Simulation summary

Pb2CaI6 in P3m1 (-0.75% biaxial strain in the (0001) plane) was studied in DFT (LDA), where its atomic volume equals 38 Å^3/atom.
BaHfAl4 in F-43m, No. 216 was studied in MACE-MPA-0 (machine-learned potential), where its longitudinal sound speed in the polycrystalline material equals 4.678 km s⁻¹, its polycrystalline shear wave velocity equals 2.537 km s⁻¹ and its Debye temperature derived from elastic moduli equals 306.8 K.
Within RPBE, L21 ZnCo2Ge (in the FeCo2Ge lattice) is found to have a theoretical band-gap energy of 0.0 eV.
Ge7C in P-43m (-1.5% biaxial strain in the (001) plane) was studied in DFT-PBEsol, where its atomic volume equals 19 Å^3/atom.
TlCl in Fm-3m, No. 225 was studied in DFT-PBE, where its atomic volume equals 35 Å^3/atom. In experiments on TlCl (Pm-3m), the volume is 29.68 Å³/atom (diffraction).
Within rSCAN, ordered Sn0.25Ge0.25Si0.5O2 in Imm2, No. 44 (under biaxial strain of +2% in the (001) plane) is found to have an average electron effective mass of 0.31 m₀.
Within DFT-PBEsol, Li2HfF6 in P-31m is found to have a theoretical direct gap E_g,dir of 7.737 eV.
Within vdW-DF-cx, Al3As2Sb in P3m1, No. 156 is found to have a softest optical mode frequency at q = 0 (negative if unstable) of 53.29 1/cm.
ordered Cd0.25Zn0.75Se0.125S0.625Te0.25 in Cmm2, No. 35 (+2% biaxial strain parallel to (001), zero out-of-plane strain) was studied in HSE06@PBE, where its theoretical direct gap E_g,dir equals 1.609 eV.
Na2VF6 in P42/mnm, No. 136 was studied in DFT (r2SCAN), where its largest atomic spin magnetic moment equals 0.970 Bohr magnetons.
ordered AlIn0.5Ga0.5O3 in P-6m2, No. 187 was studied in DFT-PBE, where its softest optical mode frequency at q = 0 (negative if unstable) equals -195.4 1/cm.
TiSiC2 in P63mc, No. 186 (under biaxial strain of -1% in the (0001) plane) was studied in DFT-PBEsol, where its atomic volume equals 11 Å^3/atom.
Within DFT-PBEsol, Si5GeN8 in Cc (-1.6% uniaxial strain along [100]) is found to have a hole effective mass (harmonic mean over directions) of 1.435 m₀, an E(ε) − E(0) of 2.735 meV per atom and a uniaxial stress (tension positive) of -4.940 GPa.
Within MACE-MPA-0+D3(BJ) (machine-learned potential), ordered PbZr0.5Hf0.5O3 in Pm, No. 6 is found to have an atomic volume of 15 Å^3/atom.
LiLaSn2O6 in Fm-3m, No. 225 was studied in MACE-MPA-0+D3(BJ) (machine-learned potential), where its incompressibility equals 161 GPa.
Within DFT-PBE, Tl3AsO3 in R3m, No. 160 is found to have a theoretical band-gap energy of 1.2 eV.